According to GGA-PBE, Mg<sub>4</sub>STe<sub>3</sub> (P-4m2) (+0.75% isotropic strain within the (001) plane) (remark: without LO-TO splitting) has a maximum zone-center phonon frequency (no LO-TO splitting) of 301 1/cm. At the RPBE level, WMoSi4 (Cmmm) (remark: doubtful) shows an average DOS within approximately ±0.2 eV of the Fermi level of 0.087 states/eV per atom. According to rVV10, alpha-PbO (P4/nmm) (-1.5% biaxial strain in the (001) plane) has a computed E<sub>g</sub> (direct) of 1.938 eV. As measured, unstrained PbO (P4/nmm) has a smallest direct gap of 2.84 eV (300 K, optical absorption). At the GGA-PBEsol level, VNiCu (Imm2) ([001] axis strained by +3%, remaining dimensions unchanged) shows an average nearest-neighbor distance ⟨d<sub>NN</sub>⟩ of 2.503 Å, a distance from nickel to the closest atom in its first coordination shell of 2.503 Å and a longest Ni bond length in the first coordination shell of 2.609 Å. According to PBE+U, Gd2Ir15Au2 (R-3m) has a lattice parameter a of 9.176 Å and a c-axis lattice parameter of 13.14 Å. At the GGA-PBEsol level, L11 CoPt (collinear AFM, moments changing sign from one (10-11) plane to the next) shows an average DOS within approximately ±0.4 eV of the Fermi level of 1.690 states/eV per atom, a largest on-site spin moment of 1.550 Bohr magnetons and a total energy with respect to the ferromagnetically initialised solution of 198.1 meV per Co atom. As measured, CoPt (P4/mmm) has an ordered moment of 1.7 μB (for Co, on a powder). According to GLLB-SC, SiO<sub>2</sub> (Ama2) (under biaxial strain of +2% in the (100) plane, other dimensions fixed) has a conduction-band effective mass of 0.60 mₑ. Measurements on SiO2 (amorphous) find an electron mass of 0.5 m_e (film, tunnelling effective mass, thermally grown thin oxide, Fowler-Nordheim tunnelling). According to GGA-PBE, a 2D slab of C (biaxial strain ε<sub>∥</sub> = +1.2%) has an average nearest-neighbor distance ⟨d<sub>NN</sub>⟩ of 1.441 Å, a thickness d from the bottommost to the topmost atom of 0.000 Å, a distance from carbon to the closest atom in its first coordination shell of 1.441 Å and a longest C bond length in the first coordination shell of 1.441 Å.